{"compound": "geikielite (MgTiO3)", "space_group": "R-3", "method": "B3PW91", "computed band-gap energy [eV]": 5.59, "expt.": "band gap = 3.7 eV (geikielite)"}
{"compound": "SSi", "space_group": "#74", "method": "QSGW", "computed band-gap energy [eV]": 1.69}
{"compound": "AlCsF₆Hg", "space_group": "#149", "method": "DFT-HSE06", "computed band-gap energy [eV]": 5.27}
{"compound": "stannite CdCu₂GeSe₄", "system": "(100)-plane biaxial strain: -3%", "method": "r2SCAN0", "computed band-gap energy [eV]": 1.71, "expt.": "CdCu2GeSe4 (I-42m): optical gap = 1.2 eV (taken as a direct gap, at 300 K, from a Tauc plot of absorption, on a single crystal)"}